Computed values

compound & space group & case & method & remark & result & measured \\
\hline
tetragonal Tl$_{3}$SiF$_{7}$ & P4/mbm & - & DFT (r2SCAN) & - & mean electron mass 0.47 m_e & - \\
GeS & - & lead substitutional on germanium (Pb$_\text{Ge}$) in a sheet, 1 in 16 & DFT-PBE & - & lattice constant a 3.708 Å; lattice constant b 4.426 Å; height between the outermost atoms 2.900 Å; mean distance from the doped site to its 3 nearest neighbours 2.755 Å; change in area per atom 0.474 % & - \\
Sr6Si4Sb7Se & P1 & far pair & PET-OMat-S (machine-learned potential) & - & interaction energy of the pair (negative for attraction) 0.172 eV & - \\
(1 1 0) alpha-Bi$_{2}$Pd surface & C2/m & 8.2 Å film & DFT-PBEsol & doubtful: it includes the strain energy of another functional's geometry & surface energy 0.82 J/m2 & - \\
TaMoSe4 & Cm & - & r2SCAN+D3(BJ) & - & mean spacing of the layers 6.369 Å & - \\
trigonal lanthanum yttrium oxide La$_{3}$YO$_{6}$ & P3m1 & neutral missing oxygen atom (v$_\text{O}$) (site 5 of 6), 30-atom cell, from the pure elements & DFT-PBE & - & defect formation energy 6.59 eV & - \\
(1 0 0) Cu2Sb-type MnAlGe surface & P4/nmm & 9.6 Å film & DFT-PBEsol & - & net moment 0.75 μB/atom & - \\
MgAu2PbSn2 & R3m & (11-20) surface, 4.6 Å film & DFT-PBEsol & - & mean distance to the nearest neighbour 2.734 Å; distance between the film's outermost nuclei 3.248 Å; shortest distance between two atoms 2.620 Å & - \\
(1 1 0) tetragonal cobalt nickel silicide CoNiSi$_{4}$ surface & I4$_{1}$/amd & 3.8 Å film & DFT (LDA) & - & density of states within about 0.2 eV of the Fermi level 0.508 states/eV per atom & - \\
Ca2P & R-3m & (11-20) surface, 10.4 Å film & DFT-PBE & - & work function 2.96 eV & - \\
HfZrCN & R3m & (11-20) surface, 8.2 Å film & DFT (r2SCAN) & doubtful: it includes the strain energy of another functional's geometry & surface energy 3.26 J/m2 & - \\
(0 0 1) monoclinic intermetallic PdAu$_{4}$ surface & C2/m & 12.0 Å film & DFT-PBEsol & - & calculated band gap 0.00 eV & - \\
Co3Pd4 & C2/m & - & DFT (LDA) & - & lattice constant a 11.14 Å; lattice constant b 2.639 Å; lattice constant c 6.396 Å; density 11.33 g/cm³; mean distance to the nearest neighbour 2.498 Å; β of the conventional cell 110.1 ° & - \\
ZrSnN2Cl2 & C2/m & - & PET-OMat-S+D3(BJ) (machine-learned potential) & - & bulk modulus 48 GPa & - \\
monoclinic ordered Hf$_{0.5}$Zr$_{0.5}$O$_{2}$ & P2$_{1}$/c & - & DFT-PBE & - & calculated band gap 3.83 eV & - \\
orthorhombic ordered Zr$_{0.5}$Ti$_{0.5}$PtSi & Pmn2$_{1}$ & tin substitutional on silicon (Sn$_\text{Si}$) (next to 4 Pt, 3 Ti and 2 Zr), 1 in 8 & PET-OMat-S (machine-learned potential) & - & substitution energy 1.69 eV & - \\
(1 0 1) tetragonal intermetallic MoCo surface & P4/mmm & 12.8 Å film & SevenNet-0 (machine-learned potential) & - & surface energy 2.35 J/m2 & - \\
rhombohedral scandium bismuth iron oxide ScBi$_{2}$FeO$_{6}$ & R3 & - & DFT (LDA) & not the ground state & largest spin moment on one atom 4.079 μB & - \\
cubic ordered Nb$_{3}$Al$_{0.5}$Ga$_{0.5}$ & Pm$\bar{3}$ & - & PW91 & - & density of states within about 0.4 eV of the Fermi level 1.262 states/eV per atom & - \\
(0 1 0) orthorhombic SnPb$_{2}$SiCGe$_{3}$ surface & Amm2 & 16.6 Å film & PET-OMat-S (machine-learned potential) & - & surface energy 0.63 J/m2 & - \\
Cu2O & Pn-3m & (111) surface, 12.2 Å film & WC & - & calculated smallest direct gap 0.483 eV & bulk Cu2O (Pn-3m): band gap = 2.17 eV (0 K) \\
tetragonal lanthanum nickel silicide LaNiSi & I4$_{1}$md & - & DFT-PBE & doubtful: it includes the strain energy of another functional's geometry & energy of formation -0.71 eV/atom & - \\
orthorhombic zinc gallium aluminum oxide ZnGaAlO$_{4}$ & Imma & - & MACE-MPA-0+D3(BJ) (machine-learned potential) & - & volume 10.1 Å³/atom & - \\
trigonal ordered HfS$_{0.5}$Se$_{0.5}$Te & P3m1 & nitrogen substitutional on sulfur (N$_\text{S}$), 1 in 4 & PET-OMat-S (machine-learned potential) & doubtful: it includes the strain energy of another functional's geometry & substitution energy 0.48 eV & - \\
(0 1 0) orthorhombic hafnium tantalum carbide Hf$_{2}$Ta$_{3}$C$_{5}$ surface & Immm & 9.0 Å film & DFT-PBEsol & - & surface energy 1.76 J/m2 & - \\
Li2ClF & P4/mmm & (110) surface, 11.9 Å film & r2SCAN+D3(BJ) & doubtful: the cells may differ in a second way, such as a distortion that only some of them made, so their differences needn't come from the stated change & calculated smallest direct gap 7.233 eV & - \\
hexagonal ordered W$_{0.25}$Mo$_{0.75}$N & P$\bar{6}$m2 & neutral nitrogen interstitial (N$_\text{i}$), 32-atom cell, from the pure elements & PET-OMAD-S (machine-learned potential) & - & defect formation energy 2.58 eV & - \\
triclinic NaH$_{4}$N$_{3}$C$_{3}$O$_{4}$ & P$\bar{1}$ & - & PBE+D3(BJ) & - & volume 9.9 Å³/atom & volume = 9.97 Å³/atom (296 K, diffraction) \\
(0 0 1) anatase-type ZrO$_{2}$ surface & - & 10.7 Å film & SCAN & - & ionization energy 6.19 eV & - \\
β-Si$_{3}$N$_{4}$ & - & neutral missing silicon atom (v$_\text{Si}$), 28-atom cell, Si-rich & RPBE & doubtful: it includes the strain energy of another functional's geometry & defect formation energy 10.73 eV & - \\
Al3InSb4 & P-43m & Ge substituting for Sb, 12.5% Ge & DFT (r2SCAN) & - & lattice constant a 6.216 Å; mean distance from the doped site to its 4 nearest neighbours 2.534 Å; change in volume per atom -2.661 % & - \\
orthorhombic Sn$_{5}$PbCd$_{2}$Se$_{2}$Te$_{6}$ & Fmmm & - & DFT-PBEsol & - & mean distance from Sn to its 6 nearest neighbours 3.078 Å & - \\